Simulation summary

Compound & Symmetry & System & Theory & Atomic volume [Å³/atom] & experiment \\
\hline
Sn5Ge4Si & Cm & +3% uniaxial strain along [010] & revTPSS & 28.8 & - \\
CoPd & Pm$\bar{3}$m, cubic & - & AM05 & 12.8 & - \\
SiO$_2$ & P6$_5$22, hexagonal & - & r2SCAN & 18.0 & SiO2 (P3221): volume = 12.55 Å³/atom (diffraction) \\
NbMoS$_3$Se & P3m1, trigonal & pressurized to 1.5 GPa & PBE+D3(BJ) & 18.0 & - \\